Simulation summary

Q: What does r²SCAN, harmonic give for ThB2O5 (C2/c)?
A: The softest optical mode frequency at the Γ point (r2SCAN, negative for an unstable mode) is 44 cm-1, the highest optical phonon frequency at the Gamma point calculated with r2SCAN without LO/TO splitting is 1452 cm-1, the lowest phonon frequency at cell-doubling wave vectors from r2SCAN (negative values denote imaginary modes) is 24 cm-1, the max. imag. phonon freq. (r2SCAN, listed as negative, 0 if none) is 0 cm-1, the maximum phonon frequency (r2SCAN) is 1534 cm-1 and the r²SCAN mean phonon frequency is 540 cm-1.

Task: estimate the r²SCAN+U result for olivine MgNiSiO4.
Answer: average volume per atom 10.2 Å^3/atom

Task: estimate the DFT-r2SCAN result for the orthorhombic HoScO3 (021) surface (No. 62).
Answer: specific surface energy 1.65 J/m²

Task: estimate the DFT-r2SCAN result for the tetragonal BaCaTe4 (112) surface (No. 125).
Answer: VBM depth below vacuum 4.16 eV

Task: estimate the r²SCAN+U result for AuVO4 (P-1).
Answer: a-axis lattice thermal conductivity κ_lat at 300 K (r2SCAN+U, phonon BTE) 8.13 W/m·K, b-axis κL at 300 K from the phonon BTE with r2SCAN+U 9.76 W/m·K, κph ∥ c (300 K, BTE, r2SCAN with Hubbard U) 8.65 W/m·K, maximum directional κL at 300 K from the r2SCAN+U phonon Boltzmann transport equation 13.09 W/m·K, mean free path at which the normalized cumulative κph reaches 0.5 at 300 K in r²SCAN+U BTE calculations 64.1 nm and average κL at 300 K without isotope scattering (r2SCAN+U, phonon BTE) 9.70 W/m·K

Q: What does DFT-r2SCAN give for the (20-1) surface of Zr4Al2S (C2/m)?
A: The specific surface energy is 1.56 J/m².

Q: What does DFT-r2SCAN give for orthorhombic YAu3 (No. 59)?
A: The r.m.s. velocity on the Fermi surface is 7.13 10⁵ m/s, the Drude plasma frequency for E ∥ a is 4.75 eV, the plasma frequency ωp along b is 4.99 eV and the unscreened plasma frequency along c is 4.37 eV.

Q: What does DFT-r2SCAN give for tetragonal Ag2MgSiTe4 (No. 121)?
A: The shear modulus μ is 14 GPa and the Young modulus is 39 GPa.

Q: What does DFT-r2SCAN give for orthorhombic Mo5B6 (No. 65)?
A: The average volume per atom is 9.8 Å^3/atom.

Task: estimate the DFT-r2SCAN result for hexagonal SrCe2N3 (No. 194).
Answer: calculated density 6.67 g cm⁻³, formation energy ΔEcp relative to the most competing phases 13 meV atom⁻¹, crystal binding energy relative to isolated atoms 5.50 eV atom⁻¹ and electronic DOS g(EF) 0.76 per eV per atom

Task: estimate the DFT-HSE06 result for CdZn4Se5 (I-4).
Answer: calculated Eg^dir 2.24 eV
In the lab, Cd0.2Zn0.8Se (alloy, zincblende, F-43m) shows a band gap of 2.37 eV (film, 300 K, spectroscopic ellipsometry).

Q: What does DFT-r2SCAN give for orthorhombic PrThCo4 (No. 47)?
A: The formation energy is -0.04 eV atom⁻¹.

Task: estimate the DFT-HSE06 result for famatinite-type InGa3N4.
Answer: net magnetization 0.00 Bohr magnetons per atom

Task: estimate the DFT-r2SCAN result for tetragonal Fe4Al3Si (No. 139).
Answer: bulk modulus K 102 GPa

Task: estimate the the Bethe-Salpeter equation (on r²SCAN's bands) result for karrooite (MgTi2O5) (No. 63).
Answer: BSE binding energy of the lowest singlet exciton 0.710 eV, E(S1) − E(T1) 36.2 meV, oscillator strength of the first bright exciton along its strongest polarization direction 6.9 per nm³, first bright exciton's total oscillator strength 2.29 per nm³, energy of the first non-dark singlet exciton relative to the lowest singlet 186 meV and energy offset ΔE of the lowest optically bright exciton from the lowest singlet state 186 meV

Q: What does r²SCAN's bands fitted to HSE06's (with spin-orbit coupling) give for monoclinic Sr3GeBr2 (No. 12) (temperature: 600, bands: hse06, carriers: holes, doping: 19)?
A: The band-gap energy of the bands employed, from HSE06 with spin-orbit coupling (SOC) is 0.64 eV.